First-principles data

[PBEsol] CaCd (space group R-3m, rhombohedral): bulk modulus = 36 GPa
[PBEsol] zinc-blende ZnSe: bulk modulus = 66 GPa [measured: bulk modulus = 62 GPa (zincblende, ultrasonic)]
[PBEsol] NaP3 (space group R-3m, rhombohedral): bulk modulus = 13 GPa
[LDA] ScAlP2 (space group P3m1): bulk modulus = 76 GPa
[PBEsol] Sc2GaN3 (space group I4/mmm, tetragonal): bulk modulus = 210 GPa
[PBEsol] β-beryllia: bulk modulus = 206 GPa [measured: BeO (P63mc): bulk modulus = 214 GPa (room temperature or extrapolated to static limit)]
[r2SCAN] ScP (scandium phosphide) (space group Fm-3m, cubic), at the lattice parameters of ScAs: bulk modulus = 72 GPa
[PET-OMAD-S (machine-learned potential)] Sc4Bi3Sb (space group Pm-3m): bulk modulus = 63 GPa
[PBEsol] Li2CN2 (lithium carbodiimide) (space group I4/mmm, tetragonal), (001) biaxial strain, ε = +1.5%: bulk modulus = 48 GPa
[PBEsol] TaCoCuAl (space group P4mm, tetragonal): bulk modulus = 188 GPa
[PBEsol] NbAs2 (niobium diarsenide) (space group C2/m, monoclinic): bulk modulus = 139 GPa
[PBEsol] hexagonal close-packed zinc: bulk modulus = 81 GPa [measured: bulk modulus = 59.8 GPa (hcp)]
[LDA] ordered Mg0.5Cd0.5O (space group P4/mmm, tetragonal): bulk modulus = 165 GPa
[PET-OMAD-S (machine-learned potential)] RuIr (space group P-3m1, trigonal): bulk modulus = 348 GPa
[PBEsol] L12 ScGa3 (space group Pm-3m, cubic): bulk modulus = 84 GPa
[PBEsol] zircon-type LuPO4 (space group I41/amd): bulk modulus = 157 GPa [measured: bulk modulus = 169.3 GPa (Hill average of elastic constants measured by Brillouin scattering)]